ZrTiSi (Pma2), SL with (m, n) = (2, 2) by PET-MAD-S 1.6 (machine-learned potential) => Hill shear modulus 48.94 GPa, Young's modulus (Voigt–Reuss–Hill average) 128.7 GPa, Poisson's ratio (Voigt–Reuss–Hill average) 0.315, speed of sound (longitudinal, polycrystalline) 5.912 km/s, transverse wave speed c$_{T}$ in a polycrystalline solid 3.071 km/s, elastic Debye temperature θ$_{D}$ 391.6 K
LaPtGe$_{2}$ (Cmcm) by SevenNet-l3i5 (machine-learned potential) => Hill shear modulus 24.62 GPa, Young's modulus (Voigt–Reuss–Hill average) 67.67 GPa, maximum zone-centre vibrational frequency of the computational cell 227.3 cm-1, Poisson's ratio (Voigt–Reuss–Hill average) 0.374, speed of sound (longitudinal, polycrystalline) 3.647 km/s, transverse wave speed c$_{T}$ in a polycrystalline solid 1.634 km/s
AgCuAuI$_{4}$ (I$\bar{4}$) by MACE-MPA-0 (machine-learned potential) => Hill shear modulus 4.78 GPa, Young's modulus (Voigt–Reuss–Hill average) 12.62 GPa, elastic stiffness coefficient c$_{11}$ 15.96 GPa, elastic stiffness coefficient c$_{12}$ 11.37 GPa, elastic stiffness coefficient c$_{13}$ 9.13 GPa, elastic stiffness coefficient c$_{33}$ 14.14 GPa
MgZnPN$_{3}$ (Cm), SL with (m, n) = (1, 1) by PET-OMat-S (machine-learned potential) => Hill shear modulus 91.45 GPa, Young's modulus (Voigt–Reuss–Hill average) 230.0 GPa, maximum zone-centre vibrational frequency of the computational cell 984.4 cm-1, Poisson's ratio (Voigt–Reuss–Hill average) 0.258, speed of sound (longitudinal, polycrystalline) 8.244 km/s, transverse wave speed c$_{T}$ in a polycrystalline solid 4.711 km/s
Ti$_{4}$IrCu (P4/mmm) by MACE-MPA-0 (machine-learned potential) => Hill shear modulus 66.37 GPa, Young's modulus (Voigt–Reuss–Hill average) 174.7 GPa, elastic stiffness coefficient c$_{11}$ 242.7 GPa, elastic stiffness coefficient c$_{12}$ 121.8 GPa, elastic stiffness coefficient c$_{13}$ 126.4 GPa, elastic stiffness coefficient c$_{33}$ 195.2 GPa
ZrHfCrSe (Amm2), 1 + 1 superlattice by MACE-MPA-0 (machine-learned potential) => Hill shear modulus 38.46 GPa, Young's modulus (Voigt–Reuss–Hill average) 102.6 GPa, maximum zone-centre vibrational frequency of the computational cell 205.1 cm-1, Poisson's ratio (Voigt–Reuss–Hill average) 0.334, speed of sound (longitudinal, polycrystalline) 4.133 km/s, transverse wave speed c$_{T}$ in a polycrystalline solid 2.062 km/s
K$_{2}$AgF$_{5}$ (P4/mmm) by PET-MAD-S 1.6 (machine-learned potential) => Hill shear modulus 4.34 GPa, Young's modulus (Voigt–Reuss–Hill average) 12.27 GPa, elastic stiffness coefficient c$_{11}$ 39.04 GPa, elastic stiffness coefficient c$_{12}$ 7.13 GPa, elastic stiffness coefficient c$_{13}$ 17.67 GPa, elastic stiffness coefficient c$_{33}$ 64.72 GPa
AgAuCu$_{4}$ (C2/m), SL with (m, n) = (2, 2) by EAM (force field) => Hill shear modulus 22.43 GPa, Young's modulus (Voigt–Reuss–Hill average) 63.17 GPa, Poisson's ratio (Voigt–Reuss–Hill average) 0.408, speed of sound (longitudinal, polycrystalline) 3.603 km/s, transverse wave speed c$_{T}$ in a polycrystalline solid 1.418 km/s, elastic Debye temperature θ$_{D}$ 199.1 K
ordered AlSb$_{0.5}$As$_{0.5}$ (P$\bar{6}$m2), SL with (m, n) = (1, 1) by PET-OMAD-S (machine-learned potential) => Hill shear modulus 21.22 GPa, Young's modulus (Voigt–Reuss–Hill average) 58.01 GPa, maximum zone-centre vibrational frequency of the computational cell 309.5 cm-1, Poisson's ratio (Voigt–Reuss–Hill average) 0.367, speed of sound (longitudinal, polycrystalline) 4.459 km/s, transverse wave speed c$_{T}$ in a polycrystalline solid 2.043 km/s
NiPtAu$_{2}$Ag$_{4}$ (Pm), SL with (m, n) = (1, 1) by MACE-MPA-0 (machine-learned potential) => Hill shear modulus 33.07 GPa, Young's modulus (Voigt–Reuss–Hill average) 90.47 GPa, Poisson's ratio (Voigt–Reuss–Hill average) 0.368, speed of sound (longitudinal, polycrystalline) 3.444 km/s, transverse wave speed c$_{T}$ in a polycrystalline solid 1.576 km/s, elastic Debye temperature θ$_{D}$ 206.4 K
Ta3Nb3GaPt (R-3), 2 + 2 superlattice by PET-OMAD-S (machine-learned potential) => Hill shear modulus 75.82 GPa, Young's modulus (Voigt–Reuss–Hill average) 200.0 GPa, Poisson's ratio (Voigt–Reuss–Hill average) 0.319, speed of sound (longitudinal, polycrystalline) 4.619 km/s, transverse wave speed c$_{T}$ in a polycrystalline solid 2.380 km/s, elastic Debye temperature θ$_{D}$ 309.5 K
In2Al2PNSb2 (Pmm2), 1 + 1 superlattice by PET-OMat-S (machine-learned potential) => Hill shear modulus 21.79 GPa, Young's modulus (Voigt–Reuss–Hill average) 58.34 GPa, maximum zone-centre vibrational frequency of the computational cell 383.6 cm-1, Poisson's ratio (Voigt–Reuss–Hill average) 0.339, speed of sound (longitudinal, polycrystalline) 4.287 km/s, transverse wave speed c$_{T}$ in a polycrystalline solid 2.118 km/s
Cu$_{2}$Zn$_{2}$Ge (P$\bar{3}$m1) by MACE-MPA-0 (machine-learned potential) => Hill shear modulus 26.46 GPa, Young's modulus (Voigt–Reuss–Hill average) 72.08 GPa, elastic stiffness coefficient c$_{11}$ 131.4 GPa, elastic stiffness coefficient c$_{12}$ 76.73 GPa, elastic stiffness coefficient c$_{13}$ 51.39 GPa, elastic stiffness coefficient c$_{33}$ 160.2 GPa
TiNbAl$_{2}$ (P4/mmm), SL with (m, n) = (2, 2) by DFT-HSE06 (remark: doubtful) => Hill shear modulus 79.87 GPa, Poisson's ratio (Voigt–Reuss–Hill average) 0.259, speed of sound (longitudinal, polycrystalline) 7.033 km/s, transverse wave speed c$_{T}$ in a polycrystalline solid 4.012 km/s, elastic Debye temperature θ$_{D}$ 523.6 K
A-type Y$_{2}$O$_{3}$ by DFT-PBEsol => Hill shear modulus 51.43 GPa, Young's modulus (Voigt–Reuss–Hill average) 138.6 GPa, elastic stiffness coefficient c$_{11}$ 259.2 GPa, elastic stiffness coefficient c$_{12}$ 149.5 GPa, elastic stiffness coefficient c$_{13}$ 101.3 GPa, elastic stiffness coefficient c$_{33}$ 182.3 GPa; vs expt.: Y2O3 (Ia-3): shear modulus 67 GPa, Young's modulus 173 GPa
ordered Hf$_{0.5}$Ti$_{0.5}$PdNiAl (Pmn2$_{1}$), SL with (m, n) = (2, 2) by MACE-MPA-0 (machine-learned potential) (remark: doubtful: it relaxed to a cell whose proportions differ from the given one's by over 8%) => Hill shear modulus 33.08 GPa, Young's modulus (Voigt–Reuss–Hill average) 92.31 GPa, Poisson's ratio (Voigt–Reuss–Hill average) 0.395, speed of sound (longitudinal, polycrystalline) 4.713 km/s, transverse wave speed c$_{T}$ in a polycrystalline solid 1.961 km/s, elastic Debye temperature θ$_{D}$ 269.4 K